r2SCAN+rVV10 run on TaRhTe4, sheet finished: vacuum work function = 4.63 eV
SevenNet-l3i5 (machine-learned potential) run on Sc2AlGaO6 (R3, no. 146) (remark: doubtful: the cell and its end members may not have kept one structure) finished: formation energy referenced to the R32 phases of ScGaO3 and ScAlO3 = -2.221 meV/atom
r²SCAN run on Th3Co3Sn2Pb (Amm2) finished: mean interatomic distance between lead and its 12 nearest neighbouring atoms = 3.161 angstrom
DFT-LDA run on MgCdZn2O4 (Amm2, no. 38) finished: hole effective mass (harmonic mean over directions) = 0.478 mₑ
DFT-LDA run on AgP2BiSe6 (R-3, no. 148), nanosheet, 1-layer-thick film (remark: doubtful) finished: ionization energy = 5.78 eV
DFT-LDA run on Au (Im-3m), (110) surface, 4.6 Å film (remark: doubtful: it includes the strain energy of another functional's geometry) finished: surface energy γ = 1.17 J/m2 [lab value: Au (fcc, Fm-3m): mean surface energy 1.4 J/m² (solid surface tension)]
optB88-vdW run on AgGaSeTe (Cm, no. 8), (010) face, 5.9 Å thick (remark: doubtful: it includes the strain energy of another functional's geometry) finished: surface energy γ = 0.57 J/m2
GGA-PBEsol run on Sr2HfPbO6 (P4/mmm) finished: G_VRH = 80.28 GPa, Hill-averaged Young's modulus = 204.5 GPa, elastic stiffness c11 = 254.7 GPa, elastic stiffness c12 = 123.7 GPa, elastic stiffness c13 = 73.87 GPa, elastic stiffness c33 = 302.0 GPa
GGA-PBE run on BaCd2Sb2 (P-3m1, no. 164), neutral vacant cadmium site (Va_Cd), 30 atoms per supercell finished: near-Fermi-level density of states (DOS, window half-width ≈ 0.4 eV) = 0.283 states/eV per atom
DFT-LDA run on CsCl-type TlI (Pm-3m), (110) surface, 11.9 Å film finished: ionization energy = 5.69 eV [lab value: TlI (Cmcm): ionisation energy 5.6 eV (photoelectric emission)]
HSE06@PBE run on SiO2 (P21, no. 4), (100) face, 8.7 Å thick finished: theoretical minimum direct energy gap = 7.178 eV [lab value: bulk SiO2 (P42/mnm): optical gap 8.75 eV (single crystal, 290 K, optical absorption threshold)]
GGA-PBE run on TaNb3As3P (P1) finished: theoretical density = 8.607 g/cm³, mean NN distance = 2.587 angstrom, lattice parameter along the a axis = 4.865 angstrom, unit-cell parameter b = 4.865 angstrom, lattice constant c = 6.318 angstrom, mean interatomic distance between niobium and its 6 nearest neighbouring atoms = 2.612 angstrom